Calculated properties

Compound  Space group  System  measured  Functional  Computed direct band gap [eV]
LiNO3  R-3c  -  -  HSE06+D3  5.69
1T-ZrS2  P-3m1  -  -  HSE06+D3  2.21
BaV2O6·H2O  No. 19  -  -  GGA-PBEsol  3.16
half-Heusler GdPdBi  -  -  band gap = 0.08 eV (polycrystal, Arrhenius slope of high-temperature resistivity)  vdW-DF-cx  0.06
cubic BAs  F-43m  -  smallest direct gap = 4.12 eV (298 K, ellipsometry)  vdW-DF3-opt2  3.27
Li2SO4·H2O  No. 4  geometry optimized with r2SCAN  -  HSE06 with spin-orbit coupling  7.70
InSb2S4Cl  C2/m  -  band gap = 1.8 eV (UV-vis diffuse reflectance)  GGA-PBE  1.61
rock-salt barium oxide  No. 225  geometry optimized with r2SCAN  smallest direct gap = 3.98 eV (NaCl type, single crystal, 2 K, direct gap at X point)  B3LYP  3.78
CsCdAuS2  No. 67  -  -  GGA-PBEsol  2.33
Magnéli phase tetravanadium heptoxide  -  -  band gap = 0.15 eV  r2SCAN0  3.37
MnSiO3 (manganese metasilicate)  No. 14  -  -  GGA-PBE  1.95
Bi2Hg3S2Cl8  No. 12  -  band gap = 3.26 eV (optical measurement)  B3LYP  3.90